Computed values

| Crystal | Symmetry | Case | Theory | Remark | Result | experiment |
|---|---|---|---|---|---|---|
| TiVMo$_{6}$ | No. 123 | - | rev-vdW-DF2 | - | density of states within about 0.4 eV of the Fermi level 0.652 states/eV per atom | - |
| WCoNi2 | I-4m2 | - | HSEsol | - | density of states within about 0.4 eV of the Fermi level 0.431 states/eV per atom | - |
| (11$\bar{2}$0) ordered In$_{0.4}$Ga$_{0.6}$As$_{0.2}$Sb$_{0.8}$ surface | No. 160 | 8.8 Å thick film | PBEsol | - | electron affinity 3.95 eV | - |
| double perovskite Pb$_{2}$CoTeO$_{6}$ | No. 12 | Ni at the Co position (Ni$_{Co}$), 1-in-4 replacement | r2SCAN | - | lattice constant a 9.724 Å; lattice constant b 5.661 Å; lattice constant c 5.753 Å; mean distance from the doped site to its 6 nearest neighbours 2.101 Å; change in volume per atom -0.372 % | - |
| (001) K$_{2}$TiBr$_{4}$I$_{2}$ surface | No. 12 | 6.2 Å thick film | HSE12 | - | electron affinity 4.13 eV | - |
| YSc3C2S2 | P3m1 | - | r2SCAN | - | formation energy -1.57 eV/atom | - |
| MgMoN$_{2}$ | No. 194 | - | r2SCAN+SOC | - | calculated widest gap near the Fermi level 0.842 eV; calculated gap between filled and empty levels 0.842 eV | - |
| trirutile-type MgTa$_{2}$O$_{6}$ | - | Zr at the Ta position (Zr$_{Ta}$), 1-in-8 replacement | LDA | - | calculated widest gap near the Fermi level 2.955 eV; calculated gap between filled and empty levels 0.000 eV | undoped MgTa2O6 (P42/mnm): band gap = 4.28 eV (absorption edge in optical transmission) |
| Ni$_{3}$Sn$_{4}$ | No. 2 | - | r2SCAN+rVV10 | - | volume 17.5 Å³/atom | Ni3Sn4 (C2/m): volume = 17.86 Å³/atom (diffraction) |
| TlZnCl3 | Cc | neutral Zn-on-Tl antisite, 30-atom cell | PBEsol | - | net spin moment of the cell 1 μB; largest spin moment on one atom 0.352 μB | - |
| Y$_{3}$Sc$_{4}$N$_{7}$ | No. 166 | neutral Y antisite on the Sc site (Y$_{Sc}$) (site 1 of 2), supercell size: 42 atoms | HSE06 | - | calculated widest gap near the Fermi level 0.893 eV; calculated gap between filled and empty levels 0.893 eV | - |
| Mg3Zn2In | P4/mmm | (110) surface, 4.6 Å film | HISS | doubtful: it includes the strain energy of another functional's geometry | surface energy 0.70 J/m2 | - |
| Cs$_{4}$TlBi$_{3}$ | No. 25 | - | r2SCAN | - | density of states within about 0.4 eV of the Fermi level 0.385 states/eV per atom | - |
| (100) Co$_{4}$Ni$_{5}$ surface | No. 139 | 3.7 Å thick film | LDA | - | work function 4.53 eV | - |
| ordered Sr$_{0.5}$Ca$_{0.5}$LaAgTe$_{3}$ | No. 6 | - | r2SCAN | - | volume 32.9 Å³/atom | - |
| (0001) SrAg$_{2}$S$_{2}$ surface | No. 164 | 20.7 Å thick film | HISS+SOC | - | ionization energy 5.34 eV | - |
| Cr2FeAl | F-43m | (110) surface, 4.0 Å film | optB86b-vdW | doubtful: it includes the strain energy of another functional's geometry | surface energy 2.41 J/m2 | - |
| Rh$_{2}$NiZn$_{3}$ | No. 123 | - | optB88-vdW | - | density of states within about 0.4 eV of the Fermi level 0.634 states/eV per atom | - |
| TaPt$_{2}$SSe$_{5}$ | No. 156 | neutral Se vacancy (V$_{Se}$) (site 5 of 5), supercell size: 36 atoms | HSE06+D3(BJ) | - | density of states within about 0.4 eV of the Fermi level 0.222 states/eV per atom | - |
| HfTiCu3 | P4/nmm | (100) surface, 6.3 Å film | HSE06 | doubtful: it includes the strain energy of another functional's geometry | surface energy 2.10 J/m2 | - |
| ordered PdNiGe$_{0.5}$Si$_{0.5}$ | No. 99 | neutral Ge antisite on the Pd site (Ge$_{Pd}$) (next to 4 Ge, 4 Ni, 4 Pd and 1 Si), 24-site supercell, all Δμ = 0 relative to the elemental phases | optB86b-vdW | doubtful: it includes the strain energy of another functional's geometry | formation energy 2.72 eV | - |
| (11$\bar{2}$0) Ba$_{2}$N surface | No. 166 | 5.9 Å thick film | LDA | - | calculated band gap 0.00 eV | bulk Ba2N (R-3m): band gap = 0 eV (metallic, no gap) |
| MnFe$_{4}$ | No. 69 | - | LDA | doubtful: it includes the strain energy of another functional's geometry | formation energy 0.04 eV/atom | - |
| (100) CaTiIr$_{2}$Ge surface | No. 119 | 8.1 Å thick film | HSE12s | - | work function 3.66 eV | - |
| NbSe$_{2}$Cl$_{2}$ | No. 2 | - | rev-vdW-DF2 | doubtful | hole mass (harmonic mean over directions) 2.239 m_e | - |
| AlBN$_{2}$ | No. 7 | - | LDA | doubtful: it includes the strain energy of another functional's geometry | formation energy -1.61 eV/atom | - |
| (010) In$_{3}$BiTe surface | No. 11 | 4.7 Å thick film | HSE06 | doubtful: it includes the strain energy of another functional's geometry | surface energy 0.15 J/m2 | - |
| (100) Zr$_{2}$Ti$_{2}$BiSb surface | No. 107 | 6.0 Å thick film | HLE17 | - | work function 4.15 eV | - |
| Ti2MoN3 | P4/mmm | - | PBEsol | doubtful: the cell and its end members may not have kept one structure | energy of mixing from MoN and TiN in the Pm-3m structure -17.93 meV/atom | - |
| (100) ordered InP$_{0.2}$As$_{0.8}$ surface | No. 139 | 7.9 Å thick film | r2SCAN | - | mean distance to the nearest neighbour 2.689 Å; distance between the film's outermost nuclei 6.399 Å; shortest distance between two atoms 2.598 Å | - |
| ordered Zr$_{0.5}$Ti$_{0.5}$Zn$_{2}$ | No. 216 | Li at the Zn position (Li$_{Zn}$), 1-in-16 replacement | HSE06 | doubtful | net spin moment of the cell 11.09 μB | - |
| ordered In$_{0.75}$Al$_{0.25}$As | No. 156 | - | PET-OMAD-S (machine-learned potential) | - | volume 26.9 Å³/atom | - |